| compound | space group | system | theory | remark | result | experiment |
|---|---|---|---|---|---|---|
| eta-AuSn4 | Ccce | (010)-plane biaxial strain: -0.8% | r2SCAN | - | first-shell Sn bond distance (max.) 3.062 Å; out-of-plane strain normal to (010) 0.816 % | - |
| GeS2 (germanium disulfide) | I-42d | +2.4% [110] uniaxial strain | HSE06 | - | theoretical lowest direct bandgap 3.980 eV; total energy per atom referenced to zero strain 0.945 meV/atom; longitudinal stress in uniaxial tension (+) or compression (−) 0.560 GPa | - |
| BiS2 (bismuth disulfide) | P-1 | - | HSE06+D3(BJ) | - | theoretical VBM–CBM gap 1.66 eV | BiS2 (monoclinic high-pressure phase, C2/m): band gap = 1.1 eV (powder, UV-Vis-NIR spectroscopy) |
| NaAgCdSiTe4 | I-4 | on the lattice of NaAgZnSiTe4 | PBEsol | without LO-TO splitting | top zone-centre optical mode 365 cm-1 | - |
| LiYCu4 | F-43m | - | MACE-MPA-0 (machine-learned potential) | - | volume per atom 15.6 A^3/atom | - |
| AuAgIn | P4/nmm | - | PET-OMat-S (machine-learned potential) | without LO-TO splitting | top zone-centre optical mode 135 cm-1 | - |
| TaWRu3 | Cmcm | - | PET-MAD-S 1.6 (machine-learned potential) | - | volume per atom 15.3 A^3/atom | - |
| rock salt indium nitride | Fm-3m | +1% [111] uniaxial strain | PBEsol | - | lowest optical-branch frequency at the BZ center (negative for an imaginary mode) 270.2 cm-1 | - |
| In2MnZnF6 | Fm-3m | (110)-plane biaxial strain: +1% | HSE06 | - | max. atomic spin moment m_s 4.486 Bohr magnetons; total energy per atom referenced to zero strain 0.922 meV/atom; ⟨σ_∥⟩ (tension positive) 0.981 GPa | - |
| Sc3CuRh2Ga3 | P-62m | - | LDA | doubtful: it includes the strain energy of another functional's geometry | enthalpy of formation -0.77 eV/atom | - |
| W4Se5STe2 | Cm | - | SCAN | doubtful: it includes the strain energy of another functional's geometry | enthalpy of formation -0.41 eV/atom | - |
| Ba2LaRuO6 | P-1 | at 16 GPa | vdW-DF-cx | not the ground state | total magnetic moment per atom 0.29 μB/atom | - |
| RbCsZnO2 | I4mm | - | N12 | - | average electron effective mass 0.53 m0 | - |
| CaBiAsO6 | P312 | - | MACE-MPA-0 (machine-learned potential) | - | lowest optical-branch frequency at the BZ center (negative for an imaginary mode) 106.1 cm-1 | - |
| CoAu2CuSn2 | Immm | -1.5% [100] uniaxial strain | HSE06 | not the ground state | near-Fermi-level density of states (DOS, window half-width ≈ 0.2 eV) 0.305 states/eV per atom; spin polarisation near the Fermi level -14.95 %; max. atomic spin moment m_s 2.038 Bohr magnetons | - |
| CdI2-type silicon disulfide | P-3m1 | - | HSE06+D3(BJ) | - | theoretical VBM–CBM gap 2.23 eV | - |
| TiMo5Al2C4 | P3m1 | - | optB88-vdW | doubtful: it includes the strain energy of another functional's geometry | enthalpy of formation -0.23 eV/atom | - |
| Zr2Te4SeS | Pm | - | rVV10 | - | G_Hill 22.63 GPa; modulus of elasticity (Hill average) 56.55 GPa; ΔH_mix relative to ZrTe2S (P21/m) and ZrTe2Se (P21/m) 2.520 meV/atom; polycrystalline Poisson's ratio ν (Hill average) 0.249 | - |
| CoPS (cobalt phosphosulfide) | Pmn2_1 | - | r2SCAN | - | crystal density 5.019 g/cc; average nearest-neighbor distance 2.190 Å; a-axis length 3.373 Å; cell length b 4.440 Å; lattice parameter c 5.390 Å; average nearest-neighbor distance at the 4-coordinate P site 2.213 Å | CoPS (pyrite-type derivative, tetragonal): density = 5.08 g/cm³ (298 K, X-ray density) |
| Zr2ZnIn | P4/mmm | - | LDA | - | near-Fermi-level density of states (DOS, window half-width ≈ 0.4 eV) 0.844 states/eV per atom | - |
| Ga2InAsSb2 | Imm2 | +4.5% [001] uniaxial strain | PET-MAD-S 1.6 (machine-learned potential) | - | volume per atom 29.2 A^3/atom | - |
| TaPt2 | I4/mmm | - | r2SCAN | - | enthalpy of formation -0.81 eV/atom | - |
| Mg2Al2S3Te2 | P-3m1 | -0.8% biaxial strain in the (0001) plane | HSE06+D3 | - | a-axis length 3.897 Å; lattice parameter c 16.17 Å; crystal density 3.545 g/cc; average nearest-neighbor distance 2.413 Å; minimum first-shell distance around Al 2.162 Å; first-shell Al bond distance (max.) 2.162 Å | - |
| MgCu2Ga | P4/mmm | - | HSE06 | - | theoretical VBM–CBM gap 0.00 eV | - |